| Compound | Symmetry | Method | Result | measured |
|---|---|---|---|---|
| Ag1 O1 Te1 | P1 | DFT (PBEsol) | unit-cell edge length a 4.197 Å; b 4.602 Å; unit-cell parameter c 6.451 Å; mass density 7.192 g/cm^3; mean nearest-neighbour (NN) spacing 2.183 Å; shortest O nearest-neighbour distance 1.895 Å | - |
| rock salt PbTe | Fm$\bar{3}$m | DFT (r2SCAN) | unit-cell edge length a 6.535 Å; mass density 7.969 g/cm^3; mean nearest-neighbour (NN) spacing 3.267 Å; shortest Pb nearest-neighbour distance 3.267 Å; longest Pb–X distance (X = first-shell neighbor) 3.267 Å | a = 6.45 Å (single crystal, single-crystal X-ray diffraction), density = 8.16 g/cm³ (given as specific gravity) |
| rock salt CaO | Fm$\bar{3}$m | DFT (r2SCAN) | unit-cell edge length a 4.809 Å; mass density 3.349 g/cm^3; mean nearest-neighbour (NN) spacing 2.405 Å; shortest O nearest-neighbour distance 2.405 Å; longest O–X distance (X = first-shell neighbor) 2.405 Å | a = 4.81 Å (cubic, powder, 298 K, X-ray diffraction), density = 3.32 g/cm³ (lime, cubic) |
| B2Al4P5As | P3m1 | DFT (r2SCAN) | unit-cell edge length a 3.681 Å; unit-cell parameter c 18.41 Å; mass density 2.763 g/cm^3; mean nearest-neighbour (NN) spacing 2.200 Å | - |